DFT results

| Formula | Symmetry | Case | Functional | Volume [Å³/atom] | experimental value |
|---|---|---|---|---|---|
| ScTe | P6_3mc | - | DFT-PBEsol | 31.7 | ScTe (P63/mmc): volume 24.71 Å³/atom (293 K, diffraction) |
| Ba2PbWO6 | I4/m | - | SevenNet-0 (machine-learned potential) | 16.8 | - |
| Mn2STe | Cm | - | DFT-PBE | 26.8 | - |
| EuIn2Al2 | Imm2 | - | DFT-PBE | 24.9 | - |
| Cd2ZnF6 | P-3m1 | - | WC | 12.1 | - |
| InAl3B2N6 | Cm | - | rev-vdW-DF2 | 11.8 | - |
| ordered Sc0.5Al0.5N | R-3m | - | PW91 | 10.0 | - |
| AgP2 | P21/c | -2% biaxial strain in the (001) plane | DFT-PBEsol | 18.0 | unstrained AgP2 (P21/c): volume 18.76 Å³/atom (diffraction) |
| CuGeSSe | Pm | - | rev-vdW-DF2 | 19.3 | - |
| cubic Laves phase SrPd2 | Fd-3m | - | DFT-PBE | 20.7 | volume 19.97 Å³/atom (diffraction) |
| ZrOs2 | P63/mmc | at 3 GPa | DFT-r2SCAN | 16.6 | ZrOs2 (P63/mmc) at ambient pressure: volume 16.57 Å³/atom (diffraction) |
| NiSi2 | Fm-3m | - | vdW-DF-cx | 13.4 | volume 13.17 Å³/atom (diffraction) |